DFT results

crystal & space group & case & method & remark & result & measured \\
\hline
AlSrSi & P-6m2 & point defect V$_{Sr}^{0}$, cell size N$_{atoms}$ = 24 & MS2 & - & density of states within about 0.4 eV of the Fermi level 0.347 states/eV per atom & - \\
InKTe$_2$ & I4/mcm & point defect V$_{In}^{0}$, 32-atom host supercell, chemical potentials taken from the elemental phases & r²SCAN & - & formation energy 4.1 eV & - \\
WZ AlAs(11-20) & - & 4.0 Å thin film & PBEsol & - & calculated band gap 2.0 eV & bulk AlAs (F-43m): band gap 2.2 eV (298 K) \\
AlIn$_2$N$_3$ & P3m1 & point defect Si$_{Al}$, substituted fraction x = 1/4 & r²SCAN & - & lattice constant a 3.372 Å; lattice constant c 8.432 Å; mean distance from the doped site to its 4 nearest neighbours 1.848 Å; change in volume per atom 0.020 % & - \\
ZnMgO$_2$(110) & P4/mmm & 6.4 Å thin film & HSE06@PBE & - & electron affinity 2.9 eV & - \\
fct PtFe(110) & - & 11.4 Å thin film & PBEsol & doubtful & spin polarisation near the Fermi level -41.06 % & - \\
SiGe & P1 & point defect V$_{Si}^{0}$ (site 4 of 6), cell size N$_{atoms}$ = 24 & PBEsol & doubtful & net spin moment of the cell 0.121 μB; largest spin moment on one atom 0.013 μB & - \\
NiTiGe(100) & Pnma & 6.2 Å thin film & PBEsol & - & mean distance to the nearest neighbour 2.349 Å; distance between the film's outermost nuclei 5.329 Å; shortest distance between two atoms 2.258 Å & - \\
CsKSe3 & Cmc21 & - & LDA & - & formation energy -0.8 eV per atom & - \\
Si$_2$GeSn & P3m1 & - & PBE & - & volume 25 Å³ per atom & - \\
D023 Al$_3$Zr(100) & I4/mmm & 6.0 Å thin film & r²SCAN & - & work function 4.4 eV & Al3Zr (phase not stated): work function 3.31 eV (1400 K, approximate) \\
InSb-I & - & - & revPBE & doubtful: it includes the strain energy of another functional's geometry & formation energy -0.1 eV per atom & formation enthalpy -0.158 eV/atom (cubic, 298 K) \\
Si$_6$C$_4$SnGe & P1 & - & optB88-vdW & - & density of states within about 0.4 eV of the Fermi level 0.202 states/eV per atom & - \\
Ag2CuAl2 & - & (001) film, about 9 Å thick ({110} on the underlying tetragonal axes), with Ni for the outermost Ag & PBEsol & - & work function 4.6 eV & - \\
PdFe(11-20) & P-6m2 & 6.8 Å thin film & MACE-MPA-0 (machine-learned potential) & - & surface energy 1.6 J/m² & - \\
InN(110) & F-43m & 8.8 Å thin film & LDA & - & electron affinity 4.9 eV & InN (P63mc): electron affinity 5.8 eV (approximate) \\
Sn & Fm-3m & (111) surface, 10.9 Å film & PBEsol & - & mean distance to the nearest neighbour 3.278 Å; distance between the film's outermost nuclei 8.112 Å; shortest distance between two atoms 3.278 Å & - \\
CuPdSi$_2$Ge$_2$ & R3m & point defect In$_{Si}$ (10-fold site), substituted fraction x = 1/8 & PBE & - & density of states within about 0.4 eV of the Fermi level 0.352 states/eV per atom & - \\
A15 Mo$_3$Si & - & point defect W$_{Mo}$, 4.17% W doping & PBEsol & - & density of states within about 0.4 eV of the Fermi level 0.482 states/eV per atom & - \\
SnZr$_2$Ba$_3$O$_9$ & Cmmm & - & PW91 & - & calculated band gap 3.7 eV & - \\
orthorhombic CrAs(010) & - & 3.6 Å thin film & r²SCAN & doubtful: it includes the strain energy of another functional's geometry & surface energy 0.7 J/m² & - \\
PtSeTe & P3m1 & point defect F$_{i}^{0}$, cell size N$_{atoms}$ = 27 & PBE+D3(BJ) & - & density of states within about 0.4 eV of the Fermi level 0.290 states/eV per atom & - \\
SnPbS$_2$(10-10) & R-3m & 5.9 Å thin film & LAK & - & ionization energy 4.5 eV & - \\
FeNi(010) & Cmmm & 10.8 Å thin film & PBE & - & mean distance to the nearest neighbour 2.485 Å; distance between the film's outermost nuclei 8.918 Å; shortest distance between two atoms 2.463 Å & - \\
Zr$_2$Al$_4$C$_5$ & R-3m & - & r²SCAN & - & density of states within about 0.4 eV of the Fermi level 0.127 states/eV per atom & - \\
NbHf$_4$C$_5$(110) & I4/mmm & 9.1 Å thin film & r²SCAN & - & work function 3.8 eV & - \\
LuY$_3$O$_6$ & R3 & - & PBEsol & - & bulk modulus 150 GPa & - \\
SnGeN$_2$(010) & Ima2 & 7.7 Å thin film & PET-OMat-S (machine-learned potential) & - & surface energy 0.9 J/m² & - \\
Nb$_3$TaN$_4$ & Cm & point defect P$_{N}$ (next to 6 Nb), substituted fraction x = 1/12 & r²SCAN & - & density of states within about 0.4 eV of the Fermi level 0.129 states/eV per atom & - \\
SnS$_2$(110) & I-42d & 13.6 Å thin film & HSE06@PBE & - & calculated smallest direct gap 2.616 eV & bulk SnS2 (P-3m1): smallest direct gap 2.88 eV (optical measurement) \\
SnSiO$_4$ & P2 & - & rigid-ion Morse (force field) & - & highest zone-centre vibration of the computed cell 1004 cm⁻¹ & - \\
zinc blende GaSb(110) & - & 4.3 Å thin film & LDA & - & calculated band gap 0.9 eV & bulk GaSb (zincblende, F-43m): band gap 0.75 eV (300 K) \\